First-principles data

compound; space group; case; functional; remark; result; experiment
Ta2NbPt; No. 123; -; PBEsol; -; bulk elastic modulus 235 GPa; -
Ti3Cu4; I4/mmm; -2% biaxial strain in the (001) plane; PBEsol; -; frequency of the lowest Γ-point optical mode (negative values denote imaginary frequencies) 118.1 cm^-1; -
MgLa2GeO6; R-3; -; PBE0; -; computed minimum direct energy gap 6.971 eV; -
Cd2Hg2SSeTe2; No. 35; -; Stillinger-Weber (force field); -; bulk elastic modulus 48 GPa; -
GaAl3N4; No. 156; -; r2SCAN; -; "frequency of the lowest Γ-point optical mode (negative values denote imaginary frequencies) 139.0 cm^-1; mean phonon thermal conductivity κph at a temperature of 300 K 161.1 W m-1 K-1; lattice thermal conductivity κ⊥ (normal to c) at 300 K 197.1 W m-1 K-1; lattice contribution to the c-axis thermal conductivity at 300 K 89.09 W m-1 K-1; κl,avg (300 K, no isotope scattering) 167.4 W m-1 K-1"; -
Ca2SrCl6; No. 189; -; PBEsol; doubtful; reciprocal of the direction-averaged inverse hole effective mass 1.013 m_e; -
SrCu2Ag3; No. 160; -; PBEsol; -; average volume per atom 18.5 A^3/atom; -
Sr3PdAs4; Immm; -; r2SCAN; -; computed electronic band gap 0.00 eV; -
C15 NbCo2; Fd-3m; -; HSE12; -; mean density of states in a window of roughly ±0.2 eV centred on EF 0.654 states/eV per atom; -
Y2ScInN4; No. 99; -; PET-MAD-S 1.6 (machine-learned potential); without LO-TO splitting; highest phonon wavenumber at q = 0 (without LO–TO splitting) 617 cm^-1; -
PtSe2O8; No. 12; -; rVV10; doubtful: it relaxed to a cell whose proportions differ from the given one's by over 8%; average volume per atom 14.4 A^3/atom; -
BeMg4SSe4; No. 160; -; HSE06; -; ΔHf -1.29 eV per atom; -
BaNi3Zn2; No. 191; -; TM; -; ΔHf -0.09 eV per atom; -
Cu2Au2Ag; No. 15; -; v2-sregTM; -; mean density of states in a window of roughly ±0.2 eV centred on EF 0.272 states/eV per atom; -
silicon(IV) oxide; No. 5; +1.5% [100] uniaxial strain; r2SCAN; -; low-frequency dielectric constant 3.3; unstrained SiO2 (amorphous, quartz glass): static permittivity = 3.8
Al5As4Sb; No. 160; -; HSE06; -; computed minimum direct energy gap 1.548 eV; -
SnPtGe; F-43m; -; PBEsol; -; bulk elastic modulus 117 GPa; -
TiGeSi; C2/m; on the lattice of MoGeSi; HISS; -; computed electronic band gap 0.00 eV; -
magnesium telluride; No. 216; -; QSGW; -; computed electronic band gap 4.49 eV; band gap = 3.6 eV
SrAgO2; No. 12; -; r2SCAN+D4; -; ΔHf -1.68 eV per atom; -
La2Sc4In3Ga3; I4/mmm; -; SG4; -; computed electronic band gap 0.00 eV; -
Ac2SeSBr2; No. 115; ε_biax = +1.5% in the (001) plane; HSE12; -; computed electronic band gap 4.17 eV; -
LiAuCl2; No. 122; using the LiAgCl2 cell parameters; TASK; -; computed minimum direct energy gap 2.216 eV; -
Cs2Sn2Cl5I; No. 38; -; r2SCAN; -; reciprocal of the direction-averaged inverse hole effective mass 0.196 m_e; -